Computed values

Q: What does DFT (PBEsol) give for InGaAlVAs4 (Pm)?
A: The largest local magnetic moment (spin contribution) is 1.766 μB.

Task: estimate the DFT (PBEsol) result for Ce<sub>6</sub>IrO<sub>12</sub> (R-3).
Answer: mass per unit volume 7.497 g/cm^3, nearest-neighbor distance averaged over all atoms 2.185 Å, unit-cell parameter a 10.02 Å, c 9.369 Å and average of the 7 shortest interatomic distances from the Ce site 2.357 Å

Experimentally, unstrained AgNCO (Cmcm) has an optical gap of 4.0 eV (optical).
Task: estimate the HSE06+D3 result for AgNCO (Cmcm) (+2% biaxial strain in the (100) plane, other dimensions held) (remark: doubtful: it relaxed to a cell whose proportions differ from the given one's by over 8%).
Answer: calculated band gap 3.50 eV

Q: What does TASK give for ScCo<sub>4</sub>Au (F-43m)?
A: The spin polarization near the Fermi level is -67.04 % and the largest local magnetic moment (spin contribution) is 1.846 μB.